Within r²SCAN, triclinic ZnHf2Zr3Ta2O16 (#1) is found to have a volume per atom of 11.0 Å^3/atom. Within r²SCAN, orthorhombic Lu2Cu2O5 (#33) is found to have a magnetic moment per atom of 0.00 μB per atom. tetragonal LaAgOS (#129) (bands: hse06, direction: fastest, kelvin: 300, field: 100, length: 50) was studied in ensemble Monte Carlo (on r2SCAN's valleys corrected by HSE06), where its electron v_d,max equals 1.33 10⁷ cm/s, its electric field to reach 90% of the maximum electron drift velocity equals 170 kV/cm, its electron drift velocity under an applied field of 100 kV/cm equals 0.94 10⁷ cm/s, its mean electron energy ⟨E⟩ (F = 100 kV/cm) equals 0.072 eV, its average electron velocity over the first 50 nm at 100 kV/cm equals 0.90 10⁷ cm/s and its electron mobility parallel to the electric field (Monte Carlo) equals 140 cm2/V·s. Sm7Mn9O28 (Pm) (temperature: 300) was studied in Boltzmann equation in r2SCAN+U, where its r2SCAN+U average phonon linewidth-to-frequency ratio at 300 K equals 4.4 % and its wave-like tunneling fraction of the lattice thermal conductivity at 300 K from the Boltzmann transport equation with r2SCAN+U equals 41.56 %. Within r²SCAN, tetragonal WRu (#123) is found to have a heat of formation of 0.09 eV/atom. Within r²SCAN, orthorhombic Zr3GeC (#63) is found to have a heat of formation of -0.91 eV/atom. Within rev-vdW-DF2, trigonal ScInSb2B3N3Te6 (#143) is found to have a D_calc of 5.33 g cm⁻³ and a formation energy ΔE_cp relative to the most competing phases of 27 meV/atom. cubic GaN (#216) (temperature: 300) was studied in Boltzmann equation in PET-MAD, on a structure that the potential relaxed and DFT didn't, where its directionally averaged lattice contribution to the thermal conductivity at 300 K (MLFF + BTE) equals 219.95 W/(m·K), its phonon thermal conductivity in the direction of highest conductivity at 300 K from Boltzmann transport calculations with an ML potential equals 219.95 W/(m·K), its lowest directional lattice thermal conductivity at 300 K from the Boltzmann transport equation with a machine-learning interatomic potential equals 219.95 W/(m·K), its κ_L anisotropy (max/min) at 300 K from the phonon BTE with an ML potential equals 1.00, its direction-averaged LTC in the isotopically pure limit at 300 K (MLP-based phonon BTE) equals 319.37 W/(m·K) and its mean relative phonon linewidth at 300 K (BTE, machine-learning potential) equals 0.15 %. Measurements on GaN (P63mc) find a thermal conductivity of 195 W/(m K) (300 K, handbook value). In3S2 (C2/m) (temperature: 900, bands: hse06, carriers: holes, doping: 19) was studied in strained cells' levels (r2SCAN, without spin-orbit coupling), where its DP constant for holes equals 3.1 eV. monoclinic Nd2Cd5S8 (#10) was studied in r²SCAN (remark: 4f moments left out), where its magnetic moment per atom equals 0.00 μB per atom. monoclinic AgMn4O8 (#10) was studied in r²SCAN, where its bulk elastic modulus equals 138 GPa. Within isotropic Eliashberg theory in PBEsol, trigonal In3O (#164) is found to have a superconducting transition temperature from isotropic Eliashberg theory of 5.0 K.